{"formula": "MnAu2", "sg": "I4/mmm", "xc": "PBEsol", "unit cell dimension a [Å]": 3.345, "calculated density [g/cm³]": 15.32, "mean nearest-neighbour distance [Å]": 2.746, "distance from manganese to the closest atom in its first coordination shell [Å]": 2.746, "experiment": "a = 3.37, c = 8.78 Å (MoSi2 type), density = 15.33 g/cm³ (body-centred tetragonal, powder, Debye-Scherrer X-ray diffraction)"}
{"formula": "MgZn2Se3", "sg": "Imm2", "case": "+4.5% uniaxial strain along [001]", "xc": "HSE06@PBE", "calculated E_g [eV]": 2.53}
{"formula": "α-Al2O3", "case": "-1.2% biaxial strain in the (0001) plane", "xc": "optB88-vdW", "volume per atom [Å³ per atom]": 8.7, "experiment": "unstrained Al2O3 (R-3c): volume = 8.49 Å³/atom (diffraction)"}
{"formula": "cubic LaAlO3", "sg": "Pm-3m", "case": "-0.8% biaxial strain in the (001) plane", "xc": "PBE", "effective mass of electrons [m0]": 0.56}
{"formula": "tetragonal perovskite BaTiO3", "case": "+1.2% uniaxial strain along [001]", "xc": "PBE", "unit cell dimension a [Å]": 3.986, "unit cell dimension c [Å]": 4.278, "calculated density [g/cm³]": 5.696, "mean nearest-neighbour distance [Å]": 2.090, "distance from titanium to the closest atom in its first coordination shell [Å]": 1.810, "d_max from Ti to its first coordination shell [Å]": 2.005, "experiment": "unstrained BaTiO3 (P4mm): density = 6.017 g/cm³; unstrained BaTiO3 (tetragonal perovskite (E2_1), P4mm): a = 4, c = 4.03 Å"}
{"formula": "Al2AsSb", "sg": "R3m", "case": "+1% biaxial strain in the (0001) plane", "xc": "PBEsol", "unit cell dimension a [Å]": 4.230, "unit cell dimension c [Å]": 20.46, "calculated density [g/cm³]": 3.938, "mean nearest-neighbour distance [Å]": 2.527, "distance from aluminum to the closest atom in its first coordination shell [Å]": 2.467, "d_max from Al to its first coordination shell [Å]": 2.664}
{"formula": "Zn5S2Se2Te", "sg": "I-4m2", "xc": "HSE03", "calculated E_g [eV]": 1.97}
{"formula": "SiGe5", "sg": "I-4m2", "case": "at 4.5 GPa", "xc": "WC", "calculated direct gap E_g,dir [eV]": 0.393}
{"formula": "cubic KNbO3", "xc": "PBE", "calculated E_g [eV]": 1.40}
{"formula": "TlGaSeTe", "sg": "Fmmm", "case": "+0.8% uniaxial strain along [100]", "xc": "PBEsol", "d_max from Se to its first coordination shell [Å]": 2.459, "average Poisson strain [%]": -0.220}
{"formula": "Ni3Cu3Sn2", "sg": "R3m", "case": "at 20 GPa", "xc": "LDA", "DOS near E_F (about ±0.2 eV) [states/eV per atom]": 0.393}
{"formula": "GeBiSbTe4", "sg": "P2", "xc": "PBE", "E_form [eV per atom]": -0.06}
{"formula": "ordered HgTe0.5S0.5", "sg": "P-4m2", "case": "on the lattice of Cd2TeS", "xc": "PBE", "lowest optical phonon frequency at Γ (imaginary shown as negative) [cm⁻¹]": 16.95}
{"formula": "Si5C3Ge2", "sg": "I-4m2", "case": "+1.2% uniaxial strain along [001]", "xc": "PBE", "DOS near E_F (about ±0.2 eV) [states/eV per atom]": 0.211, "uniaxial stress (tension positive) [GPa]": 1.981}
{"formula": "CsPbI3", "sg": "I4/mcm", "case": "+3.6% uniaxial strain along [100], other dimensions held", "xc": "rSCAN", "calculated E_g [eV]": 1.81}
{"formula": "TiAl", "sg": "P-6m2", "case": "-1% biaxial strain in the (0001) plane", "xc": "PBEsol", "volume per atom [Å³ per atom]": 16.0}